* Sn3MgO4 (P4mm): DFT (LDA) mean electron mass 0.50 m_e
* GePd2Si (Cm): PET-OMat-S (machine-learned potential) volume 15.9 Å³/atom
* C, sheet, -1.2% biaxial strain in its plane: LCBOP (force field) energy relative to the unstrained cell 9.998 meV/atom, mean in-plane stress, positive in tension -5.285 N/m
* GeSiTaTi (Pmm2), +2% uniaxial strain along [010]: DFT (r2SCAN) lattice constant a 3.471 Å, lattice constant b 7.781 Å, lattice constant c 4.722 Å, density 8.582 g/cm³, mean distance to the nearest neighbour 2.605 Å, shortest distance from Si to its first shell of neighbours 2.579 Å
* AsGa2Sb (P-4m2), at 3 GPa: DFT (PBE) lattice constant a 5.244 Å, lattice constant c 3.029 Å, density 6.700 g/cm³, mean distance to the nearest neighbour 2.705 Å, shortest distance from Sb to its first shell of neighbours 2.807 Å, longest distance from Sb to its first shell of neighbours 3.314 Å
* BiSb3Se2Te4 (Cm), +2.25% uniaxial strain along [010], other dimensions held: PBE+D3(BJ) energy relative to the unstrained cell 3.766 meV/atom, uniaxial stress, positive in tension 1.753 GPa
* Hg2SeTe (R3m): DFT (PBE) (remark: doubtful) shear modulus (Hill average) 12.04 GPa, Young's modulus (Hill average) 32.60 GPa, elastic constant C11 56.94 GPa, elastic constant C12 29.21 GPa, elastic constant C13 24.76 GPa, elastic constant C33 63.44 GPa
* Ag6Br3N (Fm-3m): PBE+D4 energy of formation 0.19 eV/atom
* Ge7S3Se4 (R3m), R3m order with 29% unlike pairs: DFT (PBE) volume 22.8 Å³/atom
* triniobium tin (P63/mmc): SevenNet-0 (machine-learned potential) energy of formation -0.10 eV/atom; vs experiment: NbSn0.3333 (alloy, Pm-3n): formation enthalpy = -21.59 kJ/mol (298 K, Knudsen effusion mass spectrometry at high temperature)
* 4H-silicon carbide, +2% biaxial strain in the (11-20) plane, other dimensions held: DFT (PBEsol) energy relative to the unstrained cell 14.28 meV/atom, mean in-plane stress, positive in tension 10.72 GPa
* GaN3Sc2 (I4/mmm): DFT (PBE) bulk modulus 193 GPa